We ran DFT (r2SCAN) on tetragonal Ag2Au [I4/mmm] and found that its calculated energy band gap is 0.00 eV.
We ran hybrid DFT (HSE06) on monoclinic CsNb(PO4)2 [C2/m] and found that its calculated energy band gap is 4.26 eV.
We ran hybrid DFT (HSE06) on rhombohedral CaCe(BO3)2 [R-3] and found that its calculated energy band gap is 3.64 eV.
We ran hybrid DFT (HSE06) on monoclinic RbLiUCl5 [C2/c] and found that its calculated energy band gap is 3.09 eV.
When rhombohedral MgMn2SnO6 [R3] is calculated with hybrid DFT (HSE06), the calculated energy band gap is 1.61 eV.
When monoclinic Pb2CrO4(TeO3) [P21/c] is calculated with hybrid DFT (HSE06), the calculated energy band gap is 3.23 eV.
We ran DFT (r2SCAN) on orthorhombic Mg5TiPt6 [Immm] and found that its calculated energy band gap is 0.00 eV.
We ran hybrid DFT (HSE06) on monoclinic LaTcO4Cl [C2/m] and found that its calculated energy band gap is 1.81 eV.
We ran DFT (r2SCAN) on Nb5Al3 [I4/mcm] and found that its calculated energy band gap is 0.00 eV.
When Mo3SCl7 [Cm] is calculated with hybrid DFT (HSE06), the calculated energy band gap is 2.89 eV.
When cubic Cs2BaHgF6 [Fm-3m] is calculated with hybrid DFT (HSE06), the calculated energy band gap is 5.17 eV.
When hexagonal Mg6AgAu [P-6m2] is calculated with DFT (r2SCAN), the calculated energy band gap is 0.00 eV.
When monoclinic CaFeZrNbO7 [C2/c] is calculated with hybrid DFT (HSE06), the calculated energy band gap is 3.52 eV.
Experiment gives RuO2 (P42/mnm) a band gap of 0 eV (a metal, no gap). We ran DFT (r2SCAN) on monoclinic RuO2 [P21/c] and found that its calculated energy band gap is 0.00 eV.
We ran hybrid DFT (HSE06) on orthorhombic SrAgAsO4 [Cmcm] and found that its calculated energy band gap is 3.12 eV.
We ran DFT (r2SCAN) on IrIn5 [Pmma] and found that its calculated energy band gap is 0.00 eV.
When Cs2CaCu2Cl6 [C2/m] is calculated with hybrid DFT (HSE06), the calculated energy band gap is 4.33 eV.
We ran DFT (r2SCAN) on tetragonal TlAgSrF6 [P42nm] and found that its calculated energy band gap is 1.40 eV.
We ran hybrid DFT (HSE06) on monoclinic MgFeF4 [C2/c] and found that its calculated energy band gap is 4.01 eV.
When cubic La4IrGa12 [Im-3m] is calculated with DFT (r2SCAN), the calculated energy band gap is 0.00 eV.
We ran DFT (r2SCAN) on tetragonal AgIn4Sn4 [I-42m] and found that its calculated energy band gap is 0.00 eV.
When tetragonal Fe2PtCu [I4/mmm] is calculated with DFT (r2SCAN), the calculated energy band gap is 0.00 eV.
As measured, Te (trigonal, P3121) has a band gap of 0.32 eV (quoted from earlier literature). We ran GW (G0W0@r2SCAN) on rhombohedral Te [R-3] and found that its calculated energy band gap is 0.82 eV.
We ran hybrid DFT (HSE06) on monoclinic Rb3YNp2Te6 [C2/m] and found that its calculated energy band gap is 1.77 eV.